Calculated properties

1. SbVN2Cl2 (#160): PBE+D3(BJ) DOS near E_F (about ±0.2 eV) 0.403 states/eV per atom, spin polarization near the Fermi level 24.14 %, largest atomic spin magnetic moment 0.441 Bohr magnetons
2. InGaSe2, sheet: r2SCAN+D4 (remark: doubtful) ionization potential 6.19 eV
3. ordered Sc0.5Al0.5N(110) slab (#123), film thickness 8.7 Å: DFT (PBE) E_vac − E_CBM 2.25 eV
4. ordered W0.5Mo0.5Ge0.5Si1.5 (#99): DFT (PBE) cell length a 3.253 Å, lattice constant c 7.986 Å, ρ_calc 8.581 g cm⁻³, mean NN distance 2.617 Å, min. internuclear distance 2.598 Å
5. 2H-WTe2 (#194), freestanding sheet, 4 monolayers: rVV10 (remark: doubtful) conduction-band effective mass 0.47 m_0
6. beta-Nb2N (#162), neutral N vacancy (site 2 of 2), 27-atom host supercell, Nb-rich regime: PET-OMat-S (machine-learned potential) formation energy E_f 0.72 eV
7. ordered Ga0.5Al0.5P0.75As0.25 (#6), Pb replacing Ga (next to 2 As and 2 P), +3.6% biaxial strain in the (100) plane ({0001} of the parent hexagonal lattice), 25% Pb doping: DFT (PBEsol) computed energy of the lowest unoccupied state relative to the highest occupied state 0.000 eV
8. ScLaTe3 (#156), freestanding sheet, 1-layer: DFT-LDA (remark: doubtful) ionization potential 5.24 eV
9. MoTaS2Se2 (#156), -1.5% biaxial strain in the (0001) plane: PBE+D3(BJ) (remark: doubtful: the average over energy may be far from the value at the Fermi level itself, and can even change the other way) DOS near E_F (about ±0.4 eV) 0.357 states/eV per atom
10. ordered Ga1.5Al0.5O3 (#8), neutral Ga vacancy (site 3 of 3), 30 atoms/cell: DFT (PBEsol) net μ_spin per cell 3 Bohr magnetons, largest atomic spin magnetic moment 0.590 Bohr magnetons
11. Al2Zr4CN (#164), neutral native Al interstitial, 32 atoms/cell: DFT (PBEsol) largest atomic shift in the host crystal 1.807 Å
12. ordered Cd0.5Hg0.5S (#29): DFT-LDA (remark: doubtful: the gap is so narrow that the bands may be crossed or inverted) computed electronic band gap 0.10 eV
13. BiBaLi(11-20) slab (#187), film thickness 7.3 Å: PBE+rVV10L (remark: doubtful: it includes the strain energy of another functional's geometry) surface energy 0.72 J/m²
14. Mo3CrN4 (P-6m2), Cu substituting for Cr, 1 in 4: WC DOS near E_F (about ±0.4 eV) 0.473 states/eV per atom
15. NbHfS4 (#10), freestanding sheet, 1-layer: DFT (PBE) DOS near E_F (about ±0.2 eV) 0.408 states/eV per atom
16. Ru3TiO8 (#148), neutral H at an interstitial site, 24-atom supercell, referenced to the pure elements: MACE-MPA-0 (machine-learned potential) formation energy E_f -0.91 eV
17. VTi2N3(001) slab (#139), film thickness 12.5 Å: DFT (PBEsol) work function 3.18 eV
18. Mg4SnSiO8 (F-43m): DFT (PBE) conduction-band effective mass 0.31 m_0
19. Ca4Al6O13 (I-43m): DFT (PBEsol) volume 14.8 Å³ per atom [experiment: volume = 15.12 Å³/atom (diffraction)]
20. P2S3 (#2), freestanding sheet, 2 monolayers: PBE+D3(BJ) energy of cleavage 0.32 J/m²
21. PtCoSi4(101) slab (#123), film thickness 12.8 Å: DFT (PBEsol) work function 4.88 eV
22. GeSi3C3Sn(11-20) slab (#160), film thickness 6.7 Å: SevenNet-0 (machine-learned potential) surface energy 0.81 J/m²
23. Hf2ZrTiN4 (C2/m), neutral Ti-on-Zr antisite, 32-atom cell: r2SCAN meta-GGA average outward relaxation of the first-neighbor shell around the defect -0.042 Å, largest atomic shift in the host crystal 0.048 Å
24. ordered Sn0.5Ge0.5Se2 (#164), Bi replacing Sn, 1 out of 4: PBE+D3(BJ) DOS near E_F (about ±0.4 eV) 0.354 states/eV per atom
25. Fe2Co3 (C2/m), (001) surface, 11.9 Å film: DFT (PBEsol) work function 4.44 eV
26. PbGeSSe(110) slab (#31), film thickness 7.6 Å: DFT (PBE) ionization potential 4.25 eV
27. ordered Zr0.25Ti0.75N(010) slab (#12), film thickness 6.1 Å: DFT (PBE) work function 2.78 eV
28. TiTaNbC3 (I4mm), neutral C vacancy (next to 1 Nb, 1 Ta and 4 Ti), 30-atom cell: DFT (PBE) DOS near E_F (about ±0.4 eV) 0.341 states/eV per atom
29. wurtzite GaP (P63mc), (11-20) surface, 5.7 Å film: DFT (PBEsol) computed electronic band gap 1.03 eV [experiment: GaP (P63mc): band gap = 2.19 eV (nanostructure, film, 10 K, photoluminescence excitation)]
30. L12 Cu3Pd(111) slab (#221), film thickness 4.3 Å: DFT-LDA work function 5.27 eV
31. PbBr2(100) slab (#136), film thickness 10.6 Å: DFT (PBEsol) mean NN distance 2.917 Å, film thickness measured between the outermost atomic centers 8.955 Å, min. internuclear distance 2.880 Å
32. MgInAlO4 (R3m), neutral O vacancy (next to 3 Al), 28-atom cell: HSE06@PBE computed widest gap in the density of states around E_F 2.067 eV, computed energy of the lowest unoccupied state relative to the highest occupied state 1.787 eV